Task: estimate the r2SCAN result for Pb3Sc2O6 (I4/mmm).
Answer: enthalpy of formation -2.25 eV per atom

Q: What does AM05 give for Sc9Al3SO2 (P-3m1, No. 164) (remark: doubtful: it includes the strain energy of another functional's geometry)?
A: The enthalpy of formation is -1.30 eV per atom.

Task: estimate the AM05 result for ordered In0.6Al0.4P0.6As0.4 (Cm, No. 8).
Answer: enthalpy of formation -0.32 eV per atom

Q: What does PET-OMAD-S (machine-learned potential) give for ordered Ga0.5Al0.5As0.25Sb0.75 (Fmm2, No. 42) (ordered Amm2 structure)?
A: The enthalpy of formation is -0.17 eV per atom.

Task: estimate the r2SCAN result for Ni2CuAl (Pmmn, No. 59).
Answer: enthalpy of formation -0.38 eV per atom
As measured, Ni2CuAl (alloy, Pm-3m) has a formation enthalpy of -155.6 kJ/mol, or -0.4032 eV/atom (high-temperature direct reaction calorimetry).

Task: estimate the rev-vdW-DF2 result for Sn2S2SeTe (Cm).
Answer: enthalpy of formation -0.31 eV per atom

Task: estimate the RPA@r²SCAN result for V2InN (P63/mmc) (remark: doubtful: it includes the strain energy of another functional's geometry).
Answer: enthalpy of formation -0.63 eV per atom

Q: What does SevenNet-l3i5 (machine-learned potential) give for Co7Ge (Fm-3m, No. 225)?
A: The enthalpy of formation is -0.03 eV per atom.

Q: What does PET-MAD-S 1.6 (machine-learned potential) give for Ba3SiAlSn2 (Imm2, No. 44)?
A: The enthalpy of formation is -0.66 eV per atom.

Q: What does MACE-MPA-0 (machine-learned potential) give for LaAuS2 (Pnnm, No. 58)?
A: The enthalpy of formation is -1.42 eV per atom.

Q: What does MACE-MPA-0 (machine-learned potential) give for KScSiSe2S2 (P2_1, No. 4)?
A: The enthalpy of formation is -1.22 eV per atom.

Q: What does BEEF-vdW give for strontium superoxide (P2/m, No. 10) (remark: doubtful: a missing or small moment may come from starting with too little spin, or none)?
A: The enthalpy of formation is -1.06 eV per atom.

Task: estimate the HSE06 result for LaPdAs (I4_1md, No. 109).
Answer: enthalpy of formation -1.46 eV per atom

Q: What does HSE06 give for Y4CoCuS2 (Amm2) (remark: doubtful: it includes the strain energy of another functional's geometry)?
A: The enthalpy of formation is -1.13 eV per atom.

Task: estimate the HSE06 result for Co6PdGe4 (P3m1, No. 156) (remark: doubtful).
Answer: enthalpy of formation -0.15 eV per atom

Q: What does PBEsol give for ZrPt2In (Pm-3m, No. 221)?
A: The enthalpy of formation is -0.78 eV per atom.

Task: estimate the vdW-DF2 result for Ga3Al5N7Sb (P3m1).
Answer: enthalpy of formation -0.92 eV per atom

Q: What does MACE-MPA-0 (machine-learned potential) give for Zr3PdNiCuAl3 (P-6, No. 174)?
A: The enthalpy of formation is -0.62 eV per atom.

Q: What does r2SCAN give for ordered PbSe0.5S1.5 (Cmmm, No. 65)?
A: The enthalpy of formation is -0.41 eV per atom.

Task: estimate the PET-OMAD-S+D3(BJ) (machine-learned potential) result for Mg3S2Se (Cc, No. 9).
Answer: enthalpy of formation -1.39 eV per atom

Q: What does HSE06 give for Mg4Pt3Al (P4/mmm) (remark: doubtful: it includes the strain energy of another functional's geometry)?
A: The enthalpy of formation is -0.77 eV per atom.

Q: What does SOGGA give for YTaN2O (Pmc21)?
A: The enthalpy of formation is -2.03 eV per atom.

Q: What does PET-OMAD-S (machine-learned potential) give for Zr3S2Se2Te2 (P3m1, No. 156) (P3m1 atomic arrangement with 17% mixed pairs) (remark: doubtful: it includes the strain energy of another functional's geometry)?
A: The enthalpy of formation is -1.27 eV per atom.

Q: What does PBEsol give for BaSrPt2Ga3 (Cm)?
A: The enthalpy of formation is -0.73 eV per atom.